Simulation summary

[PET-OMAD-S (machine-learned potential)] GaAl3N4 in Cm: mean atomic volume = 10.7 A^3/atom
[MACE-MPA-0 (machine-learned potential)] NiRu2Al3 in P-3m1: mean atomic volume = 13.1 A^3/atom
[PET-OMat-S (machine-learned potential)] Ni2GeSi in Pmm2: mean atomic volume = 12.4 A^3/atom
[SevenNet-0 (machine-learned potential)] MnCoSn in P63/mmc: mean atomic volume = 14.7 A^3/atom
[MACE-MPA-0 (machine-learned potential)] PdPt5Ga2 in I4/mmm: mean atomic volume = 15.3 A^3/atom
[SevenNet-0 (machine-learned potential)] WC-type tantalum mononitride: mean atomic volume = 10.9 A^3/atom; vs experiment: volume 10.78 Å³/atom (diffraction)
[PBEsol] rock-salt SnTe in Fm-3m: mean atomic volume = 30.9 A^3/atom; vs experiment: volume 31.11 Å³/atom (diffraction)
[PBE] MgPbSSe in R3m: mean atomic volume = 23.9 A^3/atom
[PET-OMat-S+D3(BJ) (machine-learned potential)] Al2GaAs3 in Cc: mean atomic volume = 22.8 A^3/atom
[PET-OMAD-S (machine-learned potential)] ordered AlP0.75As0.25 in R3m: mean atomic volume = 21.0 A^3/atom
[LDA] zirconium nitride bromide in Pmmn: mean atomic volume = 20.3 A^3/atom; vs experiment: volume 21.37 Å³/atom (diffraction)
[LDA] ordered Ge0.9Sn0.05Si0.05 in Cm: mean atomic volume = 22.7 A^3/atom